Computed values

## ZrNF (#216), +1% uniaxial strain parallel to [001]
DFT (PBEsol) results
remark: without LO-TO splitting
highest zone-center phonon frequency: 522 cm⁻¹

## ordered W₀.₅Mo₀.₅S₀.₅Te₁.₅ (#156), -1% uniaxial strain parallel to [11̄00]
rVV10 results
volume: 24 Å³ per atom

## La₂AuGe₃Si₃ (#38)
revPBE results
volume: 23 Å³ per atom

## tetragonal WO₃ (#130)
DFT (r2SCAN) results
energy relative to the P21/c structure: 3.65 meV/atom

## CaZrNi₆B (#99), lattice fixed to that of CaZrPt₆B
DFT (PBE) results
calculated band gap: 0.0 eV

## AlSb (#216)
PET-OMAD-S (machine-learned potential) results
remark: without LO-TO splitting
highest zone-center phonon frequency: 309 cm⁻¹
lab value: highest zone-centre phonon = 319 cm⁻¹ (infrared reststrahlen reflectivity)

## RuIrSi₄ (#166), at p = 2.5 GPa
DFT (PBEsol) results
lattice constant a: 3.806 Å
lattice constant c: 21.18 Å
density: 7.604 g/cm³
mean distance to the nearest neighbour: 2.442 Å
mean distance from the Ir site to its 8 nearest neighbours: 2.457 Å

## FeCo₂S₄ (#12)
SCAN results
density of states within about 0.2 eV of the Fermi level: 0.208 states/eV per atom
spin polarisation near the Fermi level: 93.05 %
largest spin moment on one atom: 1.819 μB

## Mn₂TlIn₃O₈ (#160)
PBE+U results
formation energy: -1.8 eV per atom

## ordered PbZr₀.₅Ti₀.₅O₃ (#123)
SevenNet-0 (machine-learned potential) results
remark: without LO-TO splitting
highest zone-center phonon frequency: 770 cm⁻¹

## NiO, ultrathin sheet, strained +0.75% along both in-plane axes
DFT (LDA) results
calculated band gap: 0.0 eV

## rammelsbergite (NiAs₂) (#58), (001) in-plane biaxial strain of +1.6%, no out-of-plane cell relaxation
PET-MAD-S 1.6 (machine-learned potential) results
energy relative to the unstrained cell: 6.933 meV/atom
mean in-plane stress, positive in tension: 4.104 GPa

## ordered Hf₀.₅Ti₀.₅O₂ (#11)
DFT (PBE) results
calculated smallest direct gap: 3.429 eV

## Ti₃AlC₂ MAX phase
DFT (PBEsol) results
formation energy: -0.8 eV per atom

## RhCo3 (P-6m2), at 20 GPa
DFT (PBE) results
net magnetic moment: 0.0 μB per atom

## NaLiAl2O4 (Pc), -2% biaxial strain in the (100) plane
WC results
calculated band gap: 4.1 eV